{"formula": "NaCu2", "sg": "Fd-3m", "xc": "DFT (LDA)", "lowest optical phonon at the zone centre (negative if imaginary) [cm⁻¹]": 129.2}
{"formula": "trigonal Hg₂ZnS₂Se", "sg": "P3m1", "case": "-3% axial strain along [1-100] at fixed cross-section", "xc": "PET-OMat-S (machine-learned potential)", "lowest optical phonon at the zone centre (negative if imaginary) [cm⁻¹]": 22.43}
{"formula": "orthorhombic V₃Zn", "sg": "Pmm2", "xc": "SevenNet-l3i5 (machine-learned potential)", "remark": "doubtful: it relaxed to a cell whose proportions differ from the given one's by over 8%", "lowest optical phonon at the zone centre (negative if imaginary) [cm⁻¹]": -92.44}
{"formula": "CdSiN2", "sg": "R3m", "case": "on the lattice of ZnSiN2", "xc": "DFT-PBE", "lowest optical phonon at the zone centre (negative if imaginary) [cm⁻¹]": 67.72}
{"formula": "trigonal InAl₂Sb₃", "sg": "P3m1", "case": "external pressure of 4.5 GPa", "xc": "DFT-PBEsol", "lowest optical phonon at the zone centre (negative if imaginary) [cm⁻¹]": 25.63}
{"formula": "L12 PdCu3", "sg": "Pm-3m", "case": "-1% biaxial strain in the (001) plane", "xc": "MEAM (force field)", "lowest optical phonon at the zone centre (negative if imaginary) [cm⁻¹]": 121.9}
{"formula": "hexagonal ordered Ge₀.₇₅Si₀.₂₅", "sg": "P-6m2", "case": "-1.5% [0001] uniaxial strain", "xc": "GFN1-xTB (tight binding)", "lowest optical phonon at the zone centre (negative if imaginary) [cm⁻¹]": 43.73}
{"formula": "orthorhombic CsO₃Cl", "sg": "Pnma", "measured": "CsO3Cl (R3m): refractive index = 1.508 (powder, at 589 nm, along c, grain immersion in white light)", "xc": "DFT-PBEsol", "lowest optical phonon at the zone centre (negative if imaginary) [cm⁻¹]": 23.54, "mean electronic relative permittivity": 2.317, "long-wavelength refractive index (mean over directions)": 1.522}
{"formula": "trigonal In₂GaPAs₂", "sg": "P3m1", "xc": "DFT-r2SCAN", "lowest optical phonon at the zone centre (negative if imaginary) [cm⁻¹]": 32.04}
{"formula": "orthorhombic Ni₂FeCo", "sg": "Pmm2", "xc": "PET-OMat-S (machine-learned potential)", "lowest optical phonon at the zone centre (negative if imaginary) [cm⁻¹]": 135.2}
{"formula": "tetragonal Th₃Si₂", "sg": "P4/mbm", "xc": "SevenNet-l3i5 (machine-learned potential)", "lowest optical phonon at the zone centre (negative if imaginary) [cm⁻¹]": 55.06}
{"formula": "orthorhombic ordered WS₁.₅Se₀.₅", "sg": "Pmm2", "case": "+2% axial strain along [001] at fixed cross-section", "xc": "PET-OMAD-S+D3(BJ) (machine-learned potential)", "lowest optical phonon at the zone centre (negative if imaginary) [cm⁻¹]": 29.92}